Calculated properties

As measured, CuLaOS (P4/nmm) has a = 3.993, c = 8.553 Å (ZrCuSiAs type). With GGA-PBEsol, we obtain for tetragonal CuLaOS (P4/nmm) a lattice constant a of 3.935 Å and a lattice constant c of 8.386 Å.
Experimentally, AlH3 (R-3c) has a = 4.449, c = 11.804 Å (α). Calculations on α-AlH$_{3}$ with PBE+D3 yield a lattice constant a of 4.340 Å and a lattice constant c of 11.736 Å.
When In3Ce (Pm-3m) is measured, a = 4.689 Å. With HSE, we obtain for cubic In$_{3}$Ce (Pm$\bar{3}$m) a lattice constant a of 4.727 Å.
Measurements on Hg6Cs2S7 (P42nm) find a = 13.958, c = 4.159 Å (tetragonal). Calculations on tetragonal Hg$_{6}$Cs$_{2}$S$_{7}$ (P4$_{2}$nm) with HSE06+D3 yield a lattice constant a of 13.890 Å and a lattice constant c of 4.130 Å.
Measurements on Nb2Sr2O7 (Cmc21) find a = 3.933, b = 26.726, c = 5.683 Å (on the paper's own axes). Calculations on orthorhombic Nb$_{2}$Sr$_{2}$O$_{7}$ (Cmc2$_{1}$) with revPBE+D3 yield a lattice constant a of 3.966 Å, a lattice constant b of 26.723 Å and a lattice constant c of 5.758 Å.
As measured, Ni2Ti4O (Fd-3m) has a = 11.328 Å (X-ray and neutron powder diffraction). With HSEsol, we obtain for cubic Ni$_{2}$Ti$_{4}$O (Fd$\bar{3}$m) a lattice constant a of 11.167 Å.
When SbO2 (Pna21) is measured, a = 5.444, b = 4.809, c = 11.769 Å (cervantite (orthorhombic), 300 K, powder XRD full-profile refinement, on the paper's own axes). With BLYP, we obtain for orthorhombic SbO$_{2}$ (Pna2$_{1}$) a lattice constant a of 5.666 Å, a lattice constant b of 4.979 Å and a lattice constant c of 12.122 Å.
Measurements on CuRb2Cl4 (Cmce) find a = 15.534, b = 7.197, c = 7.187 Å (diffraction, on the paper's own axes). Calculations on orthorhombic CuRb$_{2}$Cl$_{4}$ (Cmce) with MS2 yield a lattice constant a of 15.565 Å, a lattice constant b of 7.177 Å and a lattice constant c of 7.176 Å.
As measured, EuTe (Fm-3m) has a = 6.603 Å (NaCl type). With AM05, we obtain for rock-salt EuTe a lattice constant a of 6.405 Å.
Experiment gives V3Si (Pm-3n) a = 4.738 Å (A15, polycrystal, Si-poor V3Si, sample contains parasitic second phase, powder x-ray diffraction). With LDA, we obtain for A15 V$_{3}$Si a lattice constant a of 4.606 Å.
When Mn3Ge (P63/mmc) is measured, a = 5.347 Å (D0_19, composition Mn3.4Ge). With r²SCAN+rVV10, we obtain for hexagonal Mn3Ge (P63/mmc) a lattice constant a of 5.315 Å and a lattice constant c of 4.382 Å.
Experimentally, EuPO4 (P21/c) has b = 6.864 Å (powder X-ray diffraction, on the paper's own axes). With PBE+D3, we obtain for monoclinic EuPO$_{4}$ (P2$_{1}$/c) a lattice constant a of 6.394 Å, a lattice constant b of 6.941 Å, a lattice constant c of 8.086 Å and a cell angle β of 126.23 degrees.
In experiments on Ag7AsS6 (P213), a = 10.475 Å (diffraction). Calculations on argyrodite-type Ag$_{7}$AsS$_{6}$ with SCAN yield a lattice constant a of 10.477 Å.
In the lab, FeSO4·H2O (C2/c) shows a = 7.086, b = 7.554, c = 7.78 Å (monoclinic kieserite type (alpha), single crystal, 293 K, C2/c setting, single-crystal XRD, on the paper's own axes). Calculations on szomolnokite (FeSO4·H2O) (C2/c) with HSE yield a lattice constant a of 6.928 Å, a lattice constant b of 7.790 Å, a lattice constant c of 7.705 Å and a cell angle β of 115.36 degrees.
Measurements on TiF3 (R-3c) find a = 5.44, c = 13.61 Å (VF3 type). With vdW-DF-cx, we obtain for rhombohedral TiF$_{3}$ a lattice constant a of 5.532 Å and a lattice constant c of 13.568 Å.
In the lab, AlAgS2 (I-42d) shows a = 5.7 Å (chalcopyrite, 300 K). With LDA, we obtain for chalcopyrite AlAgS$_{2}$ (I$\bar{4}$2d) a lattice constant a of 5.553 Å and a lattice constant c of 10.409 Å.
In the lab, LuIr2 (Fd-3m) shows a = 7.46 Å (diffraction). With r²SCAN+D4, we obtain for LuIr2 (Fd-3m) a lattice constant a of 7.444 Å.
Measurements on Ni4B3 (Pnma) find a = 11.954, b = 2.982, c = 6.568 Å (diffraction, on the paper's own axes). With r²SCAN, we obtain for o-Ni$_{4}$B$_{3}$ a lattice constant a of 11.851 Å, a lattice constant b of 2.984 Å and a lattice constant c of 6.519 Å.
Experiment gives VBiO4 (I41/a) a = 5.147, c = 11.722 Å (tetragonal scheelite type). Calculations on tetragonal scheelite VBiO$_{4}$ with rev-vdW-DF2 yield a lattice constant a of 5.140 Å and a lattice constant c of 11.680 Å.
Measurements on RuZr (Pm-3m) find a = 3.25 Å (diffraction). With vdW-DF-cx, we obtain for B2 RuZr (Pm$\bar{3}$m) a lattice constant a of 3.237 Å.
Experimentally, Pd2Ga (Pnma) has a = 5.493, b = 4.064, c = 7.814 Å (diffraction, on the paper's own axes). Calculations on Pd2Ga (Pnma) with vdW-DF2 yield a lattice constant a of 6.017 Å, a lattice constant b of 4.160 Å and a lattice constant c of 8.085 Å.
As measured, PbSe (Fm-3m) has a = 6.117 Å (NaCl type, 300 K). With BLYP, we obtain for rock-salt PbSe a lattice constant a of 6.358 Å.
When MnS (Fm-3m) is measured, a = 5.224 Å (face-centred cubic). Calculations on alpha-MnS (Fm$\bar{3}$m) with r²SCAN0 yield a lattice constant a of 5.218 Å.
Experimentally, MnSn2 (I4/mcm) has a = 6.65, c = 5.43 Å (CuAl2 type (C16)). With HSE, we obtain for MnSn2 (I4/mcm) a lattice constant a of 6.952 Å and a lattice constant c of 5.541 Å.